We ran r²SCAN on Ag2GeSnTe4 (space group No. 42) and found that its volume is 33 Å³ per atom.
We ran SevenNet-l3i5+D3(BJ) (machine-learned potential) on CdF6MgRb2 (space group No. 225) and found that its volume is 16 Å³ per atom.
When Co7Fe (space group No. 225) (+2% equibiaxial strain in (001)) is calculated with CHGNet 0.3.0 (machine-learned potential), the volume is 11 Å³ per atom.
When Nb2RhTa3 (space group No. 123) (-1.5% equibiaxial strain in (001)) is calculated with GGA-PBEsol, the volume is 17 Å³ per atom.
We ran r²SCAN on FeGa2MnPt4 (space group No. 123) and found that its volume is 14 Å³ per atom.
Experiment gives Ba2SnTe5 (P21/c) a volume of 36.63 Å³/atom (293 K, diffraction). We ran GGA-PBEsol on Ba2SnTe5 (space group No. 8) and found that its volume is 37 Å³ per atom.
Experiment gives In7Te10 (R32) a volume of 35.52 Å³/atom (diffraction). We ran SevenNet-l3i5 (machine-learned potential) on In7Te10 (space group No. 155) and found that its volume is 40 Å³ per atom.
When Co4Hf3Ir4Rh (space group No. 10) is calculated with PET-OMat-S (machine-learned potential), the volume is 14 Å³ per atom.
We ran GGA-PBEsol on IrSi2V5 (space group No. 115) and found that its volume is 13 Å³ per atom.
We ran GGA-PBEsol on PdNi6Au2In3 (space group P3m1) and found that its volume is 14 Å³ per atom.
In the lab, unstrained Fe3Ge (P63/mmc) shows a volume of 12.21 Å³/atom (diffraction). When Fe3Ge (space group No. 221) (uniaxially strained by +1% along [001]) is calculated with MACE-MPA-0 (machine-learned potential), the volume is 12 Å³ per atom.
When Nb5MoSn2 (space group P-4m2) (-1% biaxial strain in the (001) plane) is calculated with GGA-PBEsol, the volume is 18 Å³ per atom.
We ran PET-OMat-S (machine-learned potential) on AlC2InV4 (space group No. 187) (at 3 GPa) and found that its volume is 13 Å³ per atom.
When HgPb2Sn2Te5 (space group R3m) is calculated with GGA-PBEsol, the volume is 31 Å³ per atom.
As measured, unstrained BeO (P42/mnm) has a volume of 6.97 Å³/atom (diffraction). When BeO (space group P42/mnm) (+1% biaxial strain in the (100) plane) is calculated with GGA-PBEsol, the volume is 7 Å³ per atom.
When Cu2IrNi2 (space group No. 44) is calculated with MACE-MPA-0 (machine-learned potential), the volume is 12 Å³ per atom.